When the (110) surface plane of zinc blende cadmium(II) selenide (8.8 Å thick layer) is calculated with PBE, the ionization potential is 5.72 eV. When CdSe (wurtzite, P63mc) is measured, the ionisation energy is 6.62 eV ((110) face, photothreshold).
We ran r2SCAN on a (110)-oriented slab of VCoSi (thickness: approx. 12 Å, indexing: ordered cell, substitution: Ti for outermost Si) and found that its density of states within about 0.2 eV of the Fermi level is 0.350 states/eV per atom, its spin polarisation near the Fermi level is 3.15 % and its largest spin moment on one atom is 1.135 μB.
When the (11-20) surface plane of Ni3Ge2 (space group P-6m2) (7.7 Å thick layer) is calculated with PET-OMat-S (machine-learned potential), the surface energy is 1.23 J/m2.
We ran PW91 on the (001) surface plane of bcc gold (8.3 Å thick layer) and found that its work function is 4.96 eV. In experiments on Au (fcc, Fm-3m), the work function is 5.47 eV (single crystal, (001) face).
We ran PET-OMat-S (machine-learned potential) on neutral Ge on the Si site (GeSi) in Ge2SiN4 (space group Imma) (pure-element reservoirs, 28-atom supercell) and found that its formation energy is 2.53 eV.
When NbW3Se8 (space group Pmm2) is calculated with rVV10, the formation energy is -0.54 eV/atom.
We ran PBEsol on the (001) surface plane of CaBi2 (space group Cmcm) (11.3 Å thick layer) and found that its surface energy is 0.64 J/m2.
We ran rigid-ion Morse (force field) on zinc tin trioxide (space group C2/m) and found that its lowest optical phonon at the zone centre (negative if imaginary) is 84.68 cm⁻¹.
We ran r2SCAN on the neutral Ba vacancy (VBa) in BaPtZnGa (space group R3m) (supercell size: 32 atoms) (remark: doubtful) and found that its density of states within about 0.4 eV of the Fermi level is 0.416 states/eV per atom.
We ran rigid-ion Morse (force field) on Mg2TiSnO6 (space group R3) and found that its transverse speed of sound in a polycrystal is 3.963 km/s and its elastic Debye temperature is 592.2 K.
When Cd substituting for Au in AuCuAl2 (space group P21/m) (1 in 8) is calculated with PBEsol, the lattice constant a is 6.256 Å, the lattice constant b is 3.119 Å, the lattice constant c is 6.352 Å, the mean distance from the doped site to its 11 nearest neighbours is 2.832 Å and the change in volume per atom is 0.626 %.
When a neutral W vacancy in MoWSSe3 (space group P3m1) (24-atom cell, from the pure elements) is calculated with LDA (remark: doubtful: it includes the strain energy of another functional's geometry), the formation energy is 4.99 eV.
When ZrWSi4 (space group F222) is calculated with PBE, the volume is 15.2 Å³/atom.
When the neutral Al vacancy (VAl) in ordered AlSb0.25As0.75 (space group P-42m) (biaxial ε∥ = +1.5% on (001), 64 atoms/cell) is calculated with PBEsol, the mean outward shift of the defect site's first shell of neighbours is -0.278 Å and the largest shift of a host atom is 0.713 Å.
When the (100) surface plane of BaRh2AsP (space group I4mm) (4.0 Å thick layer) is calculated with PBEsol, the mean distance to the nearest neighbour is 2.471 Å, the distance between the film's outermost nuclei is 3.266 Å and the shortest distance between two atoms is 2.237 Å.
When CoCuGeSi (space group Pmc21) is calculated with PET-OMat-S (machine-learned potential), the bulk modulus is 134 GPa.
We ran optB88-vdW on neutral Al on the As site (AlAs) (next to 4 Al) in ordered Ga0.25Al0.75As (space group Amm2) (supercell size: 32 atoms) (remark: doubtful: the moment doesn't fit the electron count, so bands are partly filled on this k-mesh) and found that its net spin moment of the cell is 1.307 μB and its largest spin moment on one atom is 0.098 μB.
We ran HSE06@PBE on Al3GaO6 (space group Cm) and found that its calculated band gap is 5.70 eV. Experimentally, Al3GaO6 (alloy, R-3c) has a band gap of 7.88 eV (film, XPS energy-loss onset).
When the (001) surface plane of rock salt hafnium(III) nitride (space group Fm-3m) (11.2 Å thick layer) is calculated with PET-OMAD-S (machine-learned potential), the surface energy is 1.45 J/m2.
We ran HSE06@PBE on a (10-10)-oriented slab of zinc monoselenide (thickness of about 14 Å, with substitution of the outermost Se by S) and found that its calculated band gap is 2.77 eV.
When the (010) surface plane of titanium monosilicide (space group Cmmm) (16.5 Å thick layer) is calculated with PW91, the density of states within about 0.2 eV of the Fermi level is 0.643 states/eV per atom.
When a neutral Sb vacancy (site 7 of 7) in InGa4Al2Sb7 (space group Cm) (42-atom cell, from the pure elements) is calculated with TPSS (remark: doubtful: it includes the strain energy of another functional's geometry), the formation energy is 2.41 eV.
When B11 TiAg (space group P4/nmm) is calculated with LDA (remark: doubtful), the density of states within about 0.2 eV of the Fermi level is 0.512 states/eV per atom and the mean Fermi velocity is 3.510 10⁵ m/s.
When a two-dimensional crystal of WTiMoS6 (space group Cm) (2-layer slab) is calculated with PBE+D3(BJ), the mean distance to the nearest neighbour is 2.393 Å, the height between the outermost atoms is 9.121 Å and the mean spacing of the layers is 5.922 Å.